Simulation summary

Q: What does PBEsol give for B substituting for C in CsCNS (Pnma) (1 in 8)?
A: The a is 7.931 angstrom, the lattice constant b is 6.242 angstrom, the c-axis length is 8.274 angstrom, the average distance from the dopant site to its nearest neighbor is 1.316 angstrom and the relative change in mean atomic volume is -0.078 %.

Task: estimate the PBEsol result for C15 V₂Zr.
Answer: a 7.258 angstrom
Experiment gives it a = 7.439 Å (C15).

Q: What does r2SCAN give for the Sb_Te defect (site 1 of 3) in Sn₄Ge₂Se₃Te₃ (Pm) (substitution level 1/6)?
A: The a is 7.333 angstrom, the lattice constant b is 4.203 angstrom, the c-axis length is 11.11 angstrom, the average of the 6 shortest interatomic distances from the doping site is 3.017 angstrom and the relative change in mean atomic volume is -1.718 %.

Q: What does PBEsol give for ScGa₂InN₄ (P3m1)?
A: The a is 3.343 angstrom, the c-axis length is 10.81 angstrom, the D_calc is 5.635 g/cm^3, the mean distance to the closest neighbouring atom is 1.999 angstrom and the shortest nearest-neighbor distance is 1.937 angstrom.

Task: estimate the PBE result for Ge5SiN8 (F-43m).
Answer: a 8.225 angstrom

Task: estimate the r2SCAN result for BSi₁₄Sn₁₅ (Cm).
Answer: a 7.314 angstrom, lattice constant b 12.68 angstrom and c-axis length 17.30 angstrom

Task: estimate the PBE+D3(BJ) result for the Te_I defect (site 1 of 2) in Sb₂SSeI₂ (P2₁/m) (x_Te = 25%).
Answer: a 8.560 angstrom, lattice constant b 3.983 angstrom, c-axis length 10.26 angstrom, average of the 2 shortest interatomic distances from the doping site 2.938 angstrom and relative change in mean atomic volume -2.044 %

Task: estimate the PBEsol result for yttrium niobate (P2₁).
Answer: a 5.158 angstrom, lattice constant b 5.177 angstrom, c-axis length 5.333 angstrom, D_calc 5.789 g/cm^3, mean distance to the closest neighbouring atom 2.016 angstrom and angle between the a and c axes of the conventional cell 98.01 degrees
In experiments on YNbO4 (β-fergusonite, C2/c), the density is 5.57 g/cm³ (calculated from cell).

Task: estimate the PBE result for rock-salt TiN (Fm-3m).
Answer: a 4.249 angstrom, D_calc 5.357 g/cm^3, mean distance to the closest neighbouring atom 2.125 angstrom and shortest nearest-neighbor distance 2.125 angstrom
In experiments on it, a = 4.24 Å and the density is 5.39 g/cm³ (B1, 298 K, composition about TiN0.97).

Task: estimate the r2SCAN result for Al₄PAs₂Sb (P3m1).
Answer: a 4.053 angstrom, c-axis length 13.38 angstrom, D_calc 3.581 g/cm^3, mean distance to the closest neighbouring atom 2.456 angstrom and shortest nearest-neighbor distance 2.384 angstrom

Task: estimate the rev-vdW-DF2 result for N substituting for O (site 1 of 3) in CuSn5O6 (P4mm) (16.7% N).
Answer: a 3.835 angstrom, c-axis length 13.61 angstrom, average of the 2 shortest interatomic distances from the doping site 1.955 angstrom and relative change in mean atomic volume -2.580 %

Task: estimate the PBE result for the B_Si defect (site 2 of 2) in GeSi₃O₈ (C2/m) (substitution level 1/9).
Answer: a 8.645 angstrom, lattice constant b 5.473 angstrom, c-axis length 4.375 angstrom, average of the 6 shortest interatomic distances from the doping site 1.958 angstrom and relative change in mean atomic volume 1.152 %

Q: What does r2SCAN give for NbTaK₂O₆ (Amm2)?
A: The a is 3.986 angstrom, the lattice constant b is 7.974 angstrom and the c-axis length is 8.088 angstrom.

Q: What does r2SCAN give for GeSi2N4 (Imma)?
A: The a is 5.577 angstrom, the lattice constant b is 5.595 angstrom and the c-axis length is 7.900 angstrom.

Task: estimate the PBE+D3(BJ) result for NiClI (R3m).
Answer: a 3.712 angstrom, c-axis length 18.04 angstrom, D_calc 5.115 g/cm^3, mean distance to the closest neighbouring atom 2.538 angstrom and average spacing between neighboring layers 6.012 angstrom

Q: What does PBEsol give for the As_Se defect (site 8 of 9) in Cd₁₀SSe₉ (P1) (substitution level 1/18)?
A: The a is 4.269 angstrom, the lattice constant b is 7.395 angstrom, the c-axis length is 17.74 angstrom, the average of the 4 shortest interatomic distances from the doping site is 2.582 angstrom and the relative change in mean atomic volume is -0.128 %.

Task: estimate the PBEsol result for B substituting for C (site 3 of 7) in Ti2Ta3Nb2C7 (R3m) (4.76% B).
Answer: a 3.123 angstrom, c-axis length 53.40 angstrom, average of the 6 shortest interatomic distances from the doping site 2.233 angstrom and relative change in mean atomic volume 0.429 %

Task: estimate the PBE result for InAgSeTe (I2₁2₁2₁).
Answer: a 6.350 angstrom, lattice constant b 6.429 angstrom and c-axis length 12.51 angstrom

Q: What does PBE give for CoNi3Si8 (Pmmm)?
A: The a is 3.825 angstrom, the lattice constant b is 5.407 angstrom and the c-axis length is 7.647 angstrom.

Task: estimate the PBE result for the Ge_Pt defect in PtLiF₆ (R3̄) (substitution level 1/4).
Answer: a 5.147 angstrom, c-axis length 13.60 angstrom, average of the 6 shortest interatomic distances from the doping site 1.839 angstrom and relative change in mean atomic volume -1.783 %

Task: estimate the LDA result for the N_C defect (site 6 of 6) in SnSi₅C₆ (P3m1) (substitution level 1/24).
Answer: a 3.142 angstrom, c-axis length 15.47 angstrom, average of the 4 shortest interatomic distances from the doping site 1.938 angstrom and relative change in mean atomic volume -0.339 %

Task: estimate the r2SCAN result for the Cd_Al defect (6-fold site) in Al₄YN₅ (C2/m) (substitution level 1/24).
Answer: a 9.873 angstrom, lattice constant b 2.985 angstrom, c-axis length 7.602 angstrom, average of the 6 shortest interatomic distances from the doping site 2.288 angstrom and relative change in mean atomic volume 1.383 %

Task: estimate the PBE result for Se substituting for P (site 3 of 4) in Al2InP2As (Cm) (25% Se).
Answer: a 21.73 angstrom, lattice constant b 4.036 angstrom, c-axis length 7.105 angstrom, average of the 4 shortest interatomic distances from the doping site 2.655 angstrom and relative change in mean atomic volume 3.540 %

Q: What does PBEsol give for the Cl_Te defect (next to 1 Cd and 3 Mg) in ZnCd₃MgTe₅ (Cm) (substitution level 1/15)?
A: The a is 7.852 angstrom, the lattice constant b is 4.529 angstrom, the c-axis length is 18.63 angstrom, the average of the 4 shortest interatomic distances from the doping site is 2.802 angstrom and the relative change in mean atomic volume is 0.136 %.

Q: What does PBEsol give for the Co_Ni defect in NiTiSi (F4̄3m) (x_Co = 25%)?
A: The a is 5.518 angstrom, the average of the 8 shortest interatomic distances from the doping site is 2.369 angstrom and the relative change in mean atomic volume is 0.137 %.

Q: What does r2SCAN give for Ag₂SrGe₂ (I4/mmm)?
A: The a is 4.458 angstrom and the c-axis length is 10.81 angstrom.
Measurements on it find a = 4.45, c = 10.85 Å (ThCr2Si2 type).

Task: estimate the PBE result for Ag substituting for Zn in ilmenite-type ZnGeO3 (R-3) (1 in 8).
Answer: a 5.064 angstrom, c-axis length 14.24 angstrom, average of the 3 shortest interatomic distances from the doping site 2.182 angstrom and relative change in mean atomic volume 1.915 %

Q: What does PBE+D3(BJ) give for Al₄SeS₃ (P3m1)?
A: The a is 3.592 angstrom and the c-axis length is 15.87 angstrom.

Task: estimate the PBEsol result for Co₂NiSiGe (P3m1).
Answer: a 3.788 angstrom, c-axis length 4.840 angstrom, D_calc 7.655 g/cm^3, mean distance to the closest neighbouring atom 2.325 angstrom and shortest nearest-neighbor distance 2.194 angstrom

Q: What does PBE give for α-cristobalite SiO2 (P41212)?
A: The a is 5.067 angstrom and the c-axis length is 7.065 angstrom.
Experiment gives SiO2 (P41212) a = 4.957, c = 6.89 Å (10 K, diffraction).

Task: estimate the PBE result for the Ag_Au defect (next to 2 Au, 3 In and 4 Sn) in SnIn₃Au₄ (Pmm2) (x_Ag = 12.5%).
Answer: a 3.730 angstrom, lattice constant b 4.445 angstrom, c-axis length 10.65 angstrom, average of the 9 shortest interatomic distances from the doping site 2.972 angstrom and relative change in mean atomic volume -0.214 %

Task: estimate the r2SCAN result for Ti₇HfN₄ (Amm2).
Answer: a 6.109 angstrom, lattice constant b 6.986 angstrom and c-axis length 7.129 angstrom